Computed values

r2SCAN0 run on MgHfN2 in I41/amd, Zn substituting for Mg, 1 in 8 finished: calculated largest E_g near the Fermi energy = 2.928 eV, calculated energy separation between the highest filled and lowest empty states = 2.928 eV
DD-r2SCANH run on cubic ZrV2O7 in Pa-3, no. 205, indium on the zirconium site (In_Zr), 1 in 4 finished: calculated largest E_g near the Fermi energy = 3.852 eV, net spin magnetic moment per cell = 1 Bohr magnetons, largest on-site spin moment = 0.098 Bohr magnetons [experiment: undoped ZrV2O7 (Pa-3): optical gap 2.05 eV (ceramic, 298 K, UV-vis absorption)]
DD-PBE0 run on BaHgSe2 in Pmc2_1, no. 26, cadmium on the mercury site (CdHg) (3-fold site), 25% Cd finished: calculated largest E_g near the Fermi energy = 1.796 eV, calculated energy separation between the highest filled and lowest empty states = 1.796 eV [experiment: undoped BaHgSe2 (Pmc21): band gap 1.56 eV (optical diffuse reflectance spectroscopy)]
DFT-HSE06 run on CaIn2SnO6 in R3, no. 146, neutral interstitial hydrogen atom (H_i), 30-atom cell finished: calculated largest E_g near the Fermi energy = 2.680 eV, calculated energy separation between the highest filled and lowest empty states = 0.000 eV
HISS run on CdZn4O5 in Imm2, no. 44, sulfur on the oxygen site (SO) (next to 2 Cd and 2 Zn), 1 in 15 finished: calculated largest E_g near the Fermi energy = 2.652 eV, calculated energy separation between the highest filled and lowest empty states = 2.652 eV
DFT-HSE06 run on La2HfO5 in Cmcm, no. 63 finished: calculated largest E_g near the Fermi energy = 5.046 eV, calculated energy separation between the highest filled and lowest empty states = 5.046 eV
DFT-r2SCAN run on HgZn7S7Te in Pm finished: calculated largest E_g near the Fermi energy = 0.931 eV, calculated energy separation between the highest filled and lowest empty states = 0.931 eV
RS-DDH run on K2Sn2S5 in C2/c, no. 15, neutral sulfur monovacancy (VS) (site 2 of 3), 36-atom cell finished: calculated largest E_g near the Fermi energy = 2.204 eV, calculated energy separation between the highest filled and lowest empty states = 2.204 eV [experiment: undoped K2Sn2S5 (monoclinic, C2/c): band gap 2.36 eV]
DD-r2SCANH run on Ba6SSe5 in C2/m, no. 12 finished: calculated largest E_g near the Fermi energy = 3.580 eV, calculated energy separation between the highest filled and lowest empty states = 3.580 eV
CAM-B3LYP run on BaCu2O2 in I4_1/amd, no. 141, cobalt on the copper site (CoCu), 1 in 12 finished: calculated largest E_g near the Fermi energy = 4.772 eV, calculated energy separation between the highest filled and lowest empty states = 4.772 eV, net spin magnetic moment per cell = 2 Bohr magnetons, largest on-site spin moment = 1.861 Bohr magnetons
DFT-r2SCAN run on Cs2MoF6 in P-3m1, neutral H interstitial, 27-atom cell finished: calculated largest E_g near the Fermi energy = 3.824 eV, calculated energy separation between the highest filled and lowest empty states = 0.000 eV
TPSS run on monoclinic Ag2CO3 finished: calculated largest E_g near the Fermi energy = 0.533 eV, calculated energy separation between the highest filled and lowest empty states = 0.533 eV [experiment: band gap 2.5 eV (monoclinic)]
DFT-HSE06 run on ScInGe2O7 in C2, Zr substituting for Sc, 1 in 4 finished: calculated largest E_g near the Fermi energy = 4.401 eV, calculated energy separation between the highest filled and lowest empty states = 0.000 eV
DFT-PBEsol run on α-AgAlO2, sulfur on the oxygen site (SO), 1 in 26 (remark: doubtful: the cell isn't fully relaxed) finished: calculated largest E_g near the Fermi energy = 1.431 eV, calculated energy separation between the highest filled and lowest empty states = 1.431 eV [experiment: undoped AgAlO2 (3-layer polytype, R-3m): band gap 3.2 eV (powder, diffuse reflectance)]
DFT-HSE06 run on Ga4P3As in Pm, no. 6 finished: calculated largest E_g near the Fermi energy = 2.134 eV, calculated energy separation between the highest filled and lowest empty states = 2.134 eV [experiment: GaP0.75As0.25 (alloy, F-43m): band gap 2.12 eV (300 K, indirect, single-crystal epitaxial film, optical measurement)]
B1WC run on In2Ga3N5 in I-4m2, no. 119, arsenic on the nitrogen site (AsN) (site 2 of 3), 1 in 25 finished: calculated largest E_g near the Fermi energy = 1.173 eV, calculated energy separation between the highest filled and lowest empty states = 1.173 eV [experiment: In2Ga3N5 (alloy, P63mc): band gap 2.05 eV (film, optical transmission)]
DFT-PBEsol run on YSc3Al2N6 in Cm, no. 8 finished: calculated largest E_g near the Fermi energy = 0.370 eV, calculated energy separation between the highest filled and lowest empty states = 0.370 eV
HSE12s run on SrLa2RuO6 in R-3, no. 148, neutral oxygen monovacancy (VO), 30-atom cell finished: calculated largest E_g near the Fermi energy = 2.225 eV, calculated energy separation between the highest filled and lowest empty states = 2.225 eV, net spin magnetic moment per cell = 4 Bohr magnetons, largest on-site spin moment = 1.687 Bohr magnetons
B1WC run on Ca2SiS4 in Ama2, no. 40, neutral interstitial oxygen atom (O_i), 28-atom cell finished: calculated largest E_g near the Fermi energy = 3.796 eV, calculated energy separation between the highest filled and lowest empty states = 3.796 eV
GFN1-xTB (tight binding) run on diamond cubic Si in Fd-3m, no. 227, lead on a lattice site (PbSi), 1 in 54 finished: calculated largest E_g near the Fermi energy = 0.417 eV, calculated energy separation between the highest filled and lowest empty states = 0.417 eV [experiment: undoped Si (Fd-3m): band gap 1.11 eV (300 K)]
DFT-HSE06 run on InPS3Se in P1, no. 1, tellurium on the sulfur site (TeS) (site 2 of 3), 1 in 18 finished: calculated largest E_g near the Fermi energy = 2.939 eV, calculated energy separation between the highest filled and lowest empty states = 2.939 eV
LDA+U run on wolframite-type MgWO4 in P2/c, no. 13, cobalt on the tungsten site (CoW), 25% Co (remark: doubtful) finished: calculated largest E_g near the Fermi energy = 0.802 eV [experiment: undoped MgWO4 (wolframite, monoclinic, P2/c): band gap 4.06 eV]
DFT-HSE06 run on Na5HCl4 in I4/mmm, no. 139, neutral sodium monovacancy (VNa) (next to 2 Cl and 4 H), 30-atom cell (remark: doubtful) finished: calculated largest E_g near the Fermi energy = 2.752 eV
DFT-HSE06 run on MgAl2Se4 in P-42m, no. 111 finished: calculated largest E_g near the Fermi energy = 3.071 eV, calculated energy separation between the highest filled and lowest empty states = 3.071 eV
DD-r2SCANH run on Cu3NbS3Se in R3m, no. 160 finished: calculated largest E_g near the Fermi energy = 2.721 eV, calculated energy separation between the highest filled and lowest empty states = 2.721 eV
M05-2X run on W2SSe3 in Pmm2, no. 25, neutral sulfur monovacancy (VS), 24-atom cell finished: calculated largest E_g near the Fermi energy = 2.992 eV, calculated energy separation between the highest filled and lowest empty states = 2.992 eV
DFT-HSE06 run on ferroelectric LiNbO3 in R3c, Bi substituting for Li, 1 in 8 (remark: doubtful: the moment doesn't fit the electron count, so bands are partly filled on this k-mesh) finished: calculated largest E_g near the Fermi energy = 3.332 eV, calculated energy separation between the highest filled and lowest empty states = 0.000 eV, net spin magnetic moment per cell = 0.750 Bohr magnetons, largest on-site spin moment = 0.166 Bohr magnetons [experiment: undoped LiNbO3 (R3c): band gap 4.0 eV (approximate)]
TM run on Cd3HgZnS5 in P1, no. 1, gallium on the cadmium site (GaCd) (site 1 of 3), 1 in 9 finished: calculated largest E_g near the Fermi energy = 0.816 eV, calculated energy separation between the highest filled and lowest empty states = 0.000 eV
PBE0-1/3 run on LaY5N6 in C2/m, no. 12, scandium on the yttrium site (ScY) (site 2 of 3), 1 in 20 finished: calculated largest E_g near the Fermi energy = 2.283 eV, calculated energy separation between the highest filled and lowest empty states = 2.283 eV
DFT (LDA) run on Cs2Sb2Al2O7 in P-3m1, no. 164, rubidium on the cesium site (RbCs), 1 in 6 finished: calculated largest E_g near the Fermi energy = 3.547 eV, calculated energy separation between the highest filled and lowest empty states = 3.547 eV
DFT-r2SCAN run on K2ZnGe2O6 in C2221, Al substituting for Zn, 1 in 4 finished: calculated largest E_g near the Fermi energy = 3.523 eV, calculated energy separation between the highest filled and lowest empty states = 0.000 eV
HSE06+D3(BJ) run on BiSb3Se4Te2 in Cm, S substituting for Se (site 2 of 4), 1 in 12 finished: calculated largest E_g near the Fermi energy = 0.675 eV, calculated energy separation between the highest filled and lowest empty states = 0.675 eV